Calculated properties

Within GGA-PBEsol, YLuH2O2S2 (Pm, No. 6) is found to have a ΔHf of -2.11 eV atom⁻¹. Within HSE, ZnV2O6 (Amm2) is found to have a calculated largest gap near EF of 3.304 eV and a calculated occupied-unoccupied gap of 3.304 eV. As measured, ZnV2O6 (C2/m) has a band gap of 2.09 eV (powder, diffuse reflectance). Within HSEsol, the (11-20) Pd2AuCuSn4 surface (P-3m1, No. 164) (10.3-Å-thick slab) is found to have a calculated band gap of 0.00 eV. Within r²SCAN, Se-site Cl (Cl_Se) in Y4AsSe3 (Pm-3m, No. 221) (sublattice concentration 1/12) is found to have a unit-cell parameter a of 5.770 angstrom, a mean dopant–neighbour distance over the 6 closest atoms of 3.001 angstrom and a volume change per atom of -0.145 %. Within r²SCAN, the (0001) Fe7Ni2 surface (P-3m1, No. 164) (7.3-Å-thick slab) is found to have a surface energy per unit area of 2.96 J/m^2. the (1 1 0) Sr3Al2Ge4 surface (C2/m, No. 12) (7.9-Å-thick slab) was studied in HSE, where its calculated band gap equals 0.16 eV. the (10-10) MgPtSn surface (P-62m, No. 189) (17.2-Å-thick slab) was studied in HSE (remark: doubtful), where its electronic DOS in a window of about ±0.2 eV centered on the Fermi energy equals 0.276 states/eV per atom. CaAg2SiSe4 (I222, No. 23) was studied in HSEsol, where its calculated min. direct gap equals 1.385 eV. Within GGA-PBEsol, Sc3SnCN (P-3m1) (remark: doubtful) is found to have an electronic DOS in a window of about ±0.4 eV centered on the Fermi energy of 0.344 states/eV per atom. Rb2PtC4N4 (Imma, No. 74) was studied in HSE, where its calculated largest gap near EF equals 3.820 eV and its calculated occupied-unoccupied gap equals 3.820 eV. Within HSE, a (001) thin film of Sr3Rh4Zn2 (thickness: approx. 8 Å, indexing: ordered cell) is found to have an electronic DOS in a window of about ±0.2 eV centered on the Fermi energy of 0.509 states/eV per atom. C-site P (P_C) in MgTi2C (R3m, No. 160) (sublattice concentration 1/7) was studied in BEEF-vdW, where its electronic DOS in a window of about ±0.4 eV centered on the Fermi energy equals 0.764 states/eV per atom. Within DFT-LDA, the (0 1 0) Au3Sb2 surface (Ibam, No. 72) (5.7-Å-thick slab) is found to have an electronic DOS in a window of about ±0.2 eV centered on the Fermi energy of 0.671 states/eV per atom. Ba3Au2Zn2P4 (P-3m1) was studied in DFT-LDA, where its electronic DOS in a window of about ±0.4 eV centered on the Fermi energy equals 0.192 states/eV per atom. A neutral Ag vacancy (V_Ag) (13-fold site) in Mg5Ag5Zn2 (C2/m, No. 12) (calculated in a cell of 36 atoms) was studied in HSE, where its electronic DOS in a window of about ±0.4 eV centered on the Fermi energy equals 0.264 states/eV per atom. Within MACE-MPA-0 (machine-learned potential), a neutral interstitial C atom (C_i) in Zr4N3 (I4/mmm, No. 139) (35-site supercell, μ_N at the N-rich limit) is found to have a formation enthalpy of -1.71 eV. Within rev-vdW-DF2, Ba5Ga5Sn (P-6m2) (remark: doubtful) is found to have an electronic DOS in a window of about ±0.4 eV centered on the Fermi energy of 0.414 states/eV per atom. Within r2SCAN+SOC, Zn-site Al (Al_Zn) in ZnNi2Se4 (I41/amd, No. 141) (sublattice concentration 1/4) is found to have an electronic DOS in a window of about ±0.4 eV centered on the Fermi energy of 0.634 states/eV per atom. Cr-site In (In_Cr) (site 2 of 2) in TiCrN2 (P-3m1, No. 164) (sublattice concentration 1/12) was studied in MACE-MPA-0 (machine-learned potential) (remark: not the ground state), where its substitutional energy equals 2.00 eV. Within SevenNet-0 (machine-learned potential), a neutral Zr vacancy (V_Zr) in Zr2TiIn (P4/mmm, No. 123) (relative to the pure elements, supercell of 32 atoms) is found to have a formation enthalpy of 1.97 eV. Within DFT-LDA, Cu-site Hg (Hg_Cu) in delafossite YCuO2 (R-3m, No. 166) (sublattice concentration 1/7) (remark: doubtful: the moment doesn't fit the electron count, so bands are partly filled on this k-mesh) is found to have a net magnetic moment of the simulation cell (spin only) of 0.806 μ_B and a largest on-site spin moment of 0.217 μ_B. Within r²SCAN, a neutral interstitial O atom (O_i) in Mg14GaSn (P4/mmm, No. 123) (calculated in a cell of 32 atoms) is found to have an electronic DOS in a window of about ±0.4 eV centered on the Fermi energy of 0.365 states/eV per atom. Rb2MnHgCl6 (Fm-3m, No. 225) was studied in r2SCAN+rVV10 (remark: not the ground state), where its calculated band gap equals 0.44 eV. Within DFT-LDA, a neutral In vacancy (V_In) in CuInSn2 (P4/mmm, No. 123) (relative to the pure elements, supercell of 32 atoms) (remark: doubtful: it includes the strain energy of another functional's geometry) is found to have a formation enthalpy of 0.46 eV.